Computed values

[optB88-vdW] CaTeF6 (space group Immm), lattice fixed to that of SrTeF6: computed direct band gap = 4.392 eV
[DFT (LDA)] indium aluminum antimonide InAl5Sb6 (space group Pm), ε_biax = +1% in the (001) plane: computed direct band gap = 0.789 eV
[DD-PBE0] ordered Cs0.25Rb0.25Li0.5Br (space group Imm2), [100], [010] shear strain component = +1.2%: computed direct band gap = 6.946 eV
[rev-vdW-DF2] Bi2OS2 (space group P4/nmm): computed direct band gap = 0.905 eV; vs lab value: optical gap = 0.99 eV (from a Tauc plot that assumes a direct transition, at an unstated temperature, by diffuse reflectance, on a powder)
[HSE06+D3] C18H16Cl2N4Pd (space group P-1): computed direct band gap = 4.215 eV, harmonic mean of the directional hole effective masses = 6.374 m₀
[TASK] ordered CuSbSe0.75S0.25Te (space group Pm), ε_biax = -3% in the (001) plane: computed direct band gap = 0.980 eV
[B3LYP] cubic AlP: computed direct band gap = 4.745 eV; vs lab value: smallest direct gap = 3.62 eV (zincblende, 300 K, excitonic gap, photoluminescence)
[HSE06+D3] Hf4ZrS6Se4 (space group P3m1), at 1 GPa: computed direct band gap = 2.028 eV, harmonic mean of the directional hole effective masses = 0.341 m₀
[hybrid DFT (HSE06)] ordered KInS1.5Te0.5 (space group C2): computed direct band gap = 2.795 eV
[HSE06+D3] C6H8FNSe2 (space group P4_1): computed direct band gap = 3.914 eV
[RS-DDH] magnesium cadmium zinc sulfide MgCdZn4S6 (space group P3m1): computed direct band gap = 3.103 eV
[r²SCAN+D3(BJ)] CdHg2Zn2S5 (space group R3m): computed direct band gap = 0.690 eV
[QSGW] LiNCO (space group R3m): computed direct band gap = 9.045 eV
[M08-HX] spinel Ga2ZnO4 (space group Fd-3m), (001) in-plane biaxial strain of +1.5%, no out-of-plane cell relaxation: computed direct band gap = 7.874 eV
[HSE06+D3(BJ)] Ge2TeSe6 (space group P-31m) (remark: doubtful): computed direct band gap = 1.038 eV
[HSE12] C8H18N2O4 (space group C2/m), at 4.5 gigapascals: computed direct band gap = 6.947 eV
[HSE06+D3] GaSeCl (space group Pmmn): computed direct band gap = 1.613 eV, median of the optical transition energies = 6.477 eV
[revPBE0] beryllium zinc selenide BeZnSe2 (space group Pmc2_1): computed direct band gap = 4.211 eV
[hybrid DFT (HSE06)] potassium scandium telluride KScTe2 (space group R-3m), lattice fixed to that of RbScTe2: computed direct band gap = 2.229 eV
[TASK] mercury gallium bromide HgGaBr4 (space group P-1), ε_biax = +4.5% in the (001) plane: computed direct band gap = 3.363 eV
[hybrid DFT (HSE06)] strontium bismuth lead oxide SrBi2PbO6 (space group R3), lattice fixed to that of SrBi2TiO6: computed direct band gap = 3.232 eV, median of the optical transition energies = 7.223 eV
[hybrid DFT (HSE06)] Hf2ZrSeS5 (space group Cm): computed direct band gap = 2.298 eV
[HSE12] MgBa2Se2F2 (space group P-4m2), lattice fixed to that of Ba2CdSe2F2: computed direct band gap = 3.839 eV
[DFT (r2SCAN)] BaSrPbF6 (space group Imm2): computed direct band gap = 5.760 eV
[HSE06+D3(BJ)] SnTeS4 (space group P-1), +1% biaxial strain in the (100) plane: computed direct band gap = 1.544 eV
[rev-vdW-DF2] SnGe3Se3Te (space group Pm), +2.25% shear strain between [010] and [100]: computed direct band gap = 0.539 eV
[optB88-vdW] C2N2O6S2 (space group C2/c): computed direct band gap = 3.773 eV
[DD-RSH-CAM] strontium niobium oxide Sr2Nb2O7 (space group Cmc2_1): computed direct band gap = 5.696 eV; vs lab value: band gap = 3.9 eV (layered perovskite)
[DFT (r2SCAN)] ordered In0.5Al0.5P (space group P3m1): computed direct band gap = 1.851 eV; vs lab value: In0.5Al0.5P (alloy, F-43m): smallest direct gap = 2.61 eV (film, 6e+17 carriers per cm³, p-type cladding layer in laser structure, photoreflectance)
[SCAN0] ordered Cd0.2Mg0.8Se0.3S0.1Te0.6 (space group Pm): computed direct band gap = 2.811 eV
[DFT-PBEsol] scandium yttrium gallium nitride Sc2Y2GaN5 (space group R-3m): computed direct band gap = 1.015 eV
[r²SCAN+D3(BJ)] CS14 (space group R-3m), ε_biax = +3% in the (0001) plane: computed direct band gap = 2.725 eV